Computed values

crystal  space group  system  measured  functional  result
metallic lead (Pb)  Fm-3m, cubic  -  volume 30.32 Å³/atom (diffraction)  PET-OMat-S (machine-learned potential)  volume 32.5 Å³ per atom
CoNiPAs  Pmm2, orthorhombic  at 16 GPa  -  r²SCAN  computed band gap 0.00 eV
ordered Ga1.5Al0.5O3  R3, rhombohedral  +2% biaxial strain in the (0001) plane  -  MACE-MPA-0 (machine-learned potential)  energy relative to the unstrained cell 10.62 meV/atom; mean in-plane stress, positive in tension 8.568 GPa
Cd3B2Si3C2  P-6m2, hexagonal  -  -  GGA-PBE  formation energy 0.75 eV per atom